Calculated properties

Cd2Hg13As8Cl12 [P21/c, #14] / HSE06 hybrid DFT / computed band gap: 2.52 eV
NiZn2 [Immm] / r2SCAN meta-GGA / shear modulus: 47 GPa / Young's modulus: 127 GPa
VRuP [F-43m] / r2SCAN meta-GGA / net magnetic moment: 0.00 μB/atom
TiO2 [C2/m] / DFT (PBEsol) / computed least direct gap: 3.06 eV; vs measured: TiO2 (anatase, I41/amd): smallest direct gap = 3.98 eV (experiment quoted from earlier work)
beryllium silicate [P-42m, #111] / r2SCAN meta-GGA / bulk modulus: 170 GPa; vs measured: Be2SiO4 (R-3): bulk modulus = 212.8 GPa (isotropic average of measured elastic constants)
hafnium titanate [I41/a, #88], spin-unpolarized / r2SCAN meta-GGA / density: 7.62 g/cm³; vs measured: HfTiO4 (Pbcn): density = 7.21 g/cm³
ReNb2Ta [Fm-3m, #225] / r2SCAN meta-GGA / density: 13.56 g/cm³ / energy above competing phases: 79 meV/atom / cohesive energy: 7.29 eV/atom / states at Fermi level: 0.74 per eV per atom
Hf4Si3AsTe4 [P-42m, #111] / r2SCAN meta-GGA / phonon-limited resistivity at 300 K: 17.8 μΩ cm
pyrochlore gadolinium titanate / HSE06 hybrid DFT / computed least direct gap: 4.49 eV / computed band gap with spin-orbit coupling: 4.42 eV; vs measured: band gap = 3.5 eV (cubic pyrochlore)
Zn2Gd5As3O5 [P3m1, #156], (01-13) slab / r2SCAN meta-GGA / surface energy: 0.69 J/m2
TaZrN [P4/nmm, #129] / r2SCAN meta-GGA / net magnetic moment: 0.00 μB/atom
Hf2Mg5N6 [C222, #21] / HSE06 hybrid DFT / volume: 13.2 Å³/atom
Bi4Hf3CsSb [P3m1, #156] / the bands' velocities (r2SCAN, with PBEsol's spin-orbit correction) / plasma energy in r2SCAN, with any correction for spin-orbit coupling: 3.38 eV
Th6Rb12Se19 [P1, #1] / r2SCAN+rVV10 / net magnetic moment: 0.00 μB/atom
Li3Sb [Fm-3m] / r2SCAN meta-GGA / density: 3.36 g/cm³ / energy above competing phases: 11 meV/atom; vs measured: density = 3.34 g/cm³ (β, BiF3 type, X-ray density)
YAl3B3O12H3 [R3, #146] / HSE06 with spin-orbit coupling / excess of the least direct gap over the band gap by HSE06 with spin-orbit coupling: 0.04 eV / narrowing of HSE06's band gap by spin-orbit coupling: 0.00 eV
InGeTe2 [R-3m, #166] / r2SCAN+rVV10 / volume: 27.8 Å³/atom
Na2W2O7 [Ima2] / r2SCAN meta-GGA / bulk modulus: 99 GPa
BiLa3O3 [C2/c, #15] / r2SCAN meta-GGA / bulk modulus: 56 GPa
silicon dioxide [C2, #5] / r2SCAN, of the electrons alone, at long wavelengths / birefringence: 0.003 / refractive index: 1.468; vs measured: SiO2 (amorphous): refractive index = 1.458 (fibre core); SiO2 (quartz, P3121): size of the birefringence = 0.00891 (single crystal, at 750 nm)
NaMg4Ag3Sb4 [P-43m], (210) surface / r2SCAN+rVV10 / surface energy: 0.67 J/m2
NO3MoF5 [Cm, #8] / r2SCAN+rVV10 / volume: 12.7 Å³/atom
Ta7Ca6N14 [R-3, #148] / DFT (PBEsol) / shear modulus: 142 GPa / Young's modulus: 344 GPa
MnNiMgF6 [Pna21, #33] / r2SCAN+U / formation energy: -3.03 eV/atom
ZnIr2Fe2Ti2Si [R-3m, #166] / DFT (PBEsol) / formation energy: -0.68 eV/atom
SnHfO4 [Cmmm, #65], temperature: 300, mass of: Hf, mass: 72.6 / Boltzmann equation in the hybrid HSE06, with Hf's mass set to 72.6 / share of the lattice thermal conductivity that is tunnelling between modes at 300 K by the Boltzmann equation in HSE06, with one element's mass changed: 1.01 % / share of the heat-carrying phonons' scattering that is by four-phonon collisions at 300 K by the Boltzmann equation in HSE06, with one element's mass changed: 3.0 % / free path beyond which half of the heat is carried at 300 K by the Boltzmann equation in HSE06, with one element's mass changed: 70.0 nm / lattice thermal conductivity along a at 300 K by the Boltzmann equation in HSE06, with one element's mass changed: 27.36 W/(m K) / lattice thermal conductivity along b at 300 K by the Boltzmann equation in HSE06, with one element's mass changed: 29.45 W/(m K) / lattice thermal conductivity along c at 300 K by the Boltzmann equation in HSE06, with one element's mass changed: 47.73 W/(m K)
BeSi4O9 [Cccm, #66] / HSE06 hybrid DFT / computed least direct gap: 6.93 eV / density: 2.68 g/cm³ / energy above competing phases: 109 meV/atom
Cu5Rb3O4 [P21/c, #14] / r2SCAN+U / formation energy: -1.00 eV/atom
Ga3RhRu3Nb [R-3m, #166], (01-12) slab / DFT (PBEsol) / surface energy: 2.41 J/m2
BiSnPS [Pmn21, #31] / r2SCAN+rVV10 / shear modulus: 15 GPa / Young's modulus: 39 GPa
SnCdK2TeSeS2 [Cm, #8] / r2SCANh / static dielectric constant: 9.7
PtSi2S6 [P-31m, #162] / TASK / computed excess of the least direct gap over the band gap in TASK: 0.16 eV